DFT results

| Compound | Space group | System | Functional | Result | observed |
|---|---|---|---|---|---|
| Ti2ScKO6 | #38 | - | TPSS | calculated direct gap Eg,dir 3.067 eV | - |
| VTiNb2O8 | #8 | -1.6% (001) biaxial strain | DFT-PBEsol | net magnetization 0.17 μ_B/atom | - |
| magnesium sulphide (MgS) | #225 | cell parameters taken from MgSe | DFT-PBE | Voigt–Reuss–Hill shear modulus 29.08 GPa; modulus of elasticity (Hill average) 68.99 GPa; single-crystal elastic constant C11 56.43 GPa; single-crystal elastic constant C12 26.73 GPa; single-crystal elastic constant C44 45.51 GPa | - |
| Ge3Si | P-3m1 | -0.8% uniaxial strain along [0001] | RPBE | cell volume per atom 23.5 A^3/atom | - |
| Mo2WNbS8 | #25 | -3% axial strain in the [100] direction | DFT-PBE | calculated bandgap 0.00 eV | - |
| CrPSe4 | - | ultrathin sheet, cell parameters taken from CrPS4 | DFT-PBE | nearest-neighbor distance averaged over all atoms 2.264 angstrom; geometric thickness (center to center of the outermost atoms) 4.235 angstrom; mean first-shell distance ⟨R⟩ for the Se site 2.220 angstrom | - |
| AlB5N4P2 | #38 | - | GFN1-xTB (tight binding) | lowest ω_opt(Γ) (< 0 if imaginary) -249.1 1/cm | - |
| Ga4Se3S | #156 | - | HSEsol | calculated bandgap 1.68 eV | - |
| BaZrNi10 | P6/mmm | - | DFT-PBEsol | density of states within about 0.4 eV of the Fermi energy 1.203 states/eV per atom; spin polarisation near the Fermi level -33.67 %; maximum spin magnetic moment on a single atom 0.364 μB | - |
| CuAu-ordered Ga2AsSb | - | +1% (001) biaxial strain | revPBE | calculated bandgap 0.00 eV | unstrained GaAs0.5Sb0.5 (alloy, F-43m): band gap = 0.81 eV |
| SnTi2Pb3O9 | #8 | -1% axial strain in the [001] direction | DFT-PBE | calculated direct gap Eg,dir 2.219 eV | - |
| Ba2OTe | #166 | - | DFT-PBE | K0 40 GPa | - |
| NiRu3 | #36 | -3% axial strain in the [001] direction | PET-OMat-S (machine-learned potential) | cell volume per atom 12.9 A^3/atom | - |
| GeSi5N8 | #6 | +3% (001) biaxial strain | PBE+D3(BJ) | calculated direct gap Eg,dir 3.773 eV | - |
| Si4C3Ge | #38 | -2% axial strain in the [001] direction | DFT-PBEsol | cell volume per atom 12.5 A^3/atom | - |
| HInO2 | #31 | at 10 GPa | DFT-PBE | cell volume per atom 9.7 A^3/atom | HInO2 (Pmn21) at ambient pressure: volume = 9.80 Å³/atom (diffraction) |
| Ti2Zr2HfN5 | #160 | - | PET-OMAD-S (machine-learned potential) | cell volume per atom 10.7 A^3/atom | - |
| InGa3AlN5 | Cm | +2% uniaxial strain along [100] | DFT-PBE | longest N–X distance (X = first-shell neighbor) 2.190 angstrom; average transverse strain -0.387 % | - |
| O3-NaCrO2 | R-3m | - | DFT-PBEsol | calculated bandgap 1.19 eV | - |
| wurtzite LiF | P63mc | -1% biaxial strain in the (0001) plane | DFT-PBEsol | unit cell dimension a 3.066 angstrom; lattice parameter c 4.862 angstrom; crystal density 2.176 g/cm^3; nearest-neighbor distance averaged over all atoms 1.857 angstrom; minimum distance from Li to its nearest neighbors 1.857 angstrom; longest Li–X distance (X = first-shell neighbor) 1.870 angstrom | unstrained LiF (Fm-3m): density = 2650 kg/m³ (298 K) |
| In3AuNi2 | #65 | +2% axial strain in the [010] direction | DFT-PBE | longest Au–X distance (X = first-shell neighbor) 2.879 angstrom; average transverse strain -0.589 % | - |
| stannite-type HgCu2GeS4 | - | - | DFT-r2SCAN | calculated bandgap 0.35 eV | HgCu2GeS4 (high-temperature orthorhombic, Pmn21): band gap = 1.6 eV |
| KLaSTe | R3m | - | PET-OMat-S (machine-learned potential) | lowest ω_opt(Γ) (< 0 if imaginary) 81.92 1/cm | - |
| AlBNAs | Pmm2 | on the lattice of AlBNP | PBE+D3(BJ) | density of states within about 0.2 eV of the Fermi energy 0.166 states/eV per atom; average electron speed at the Fermi level 8.695 10⁵ m/s | - |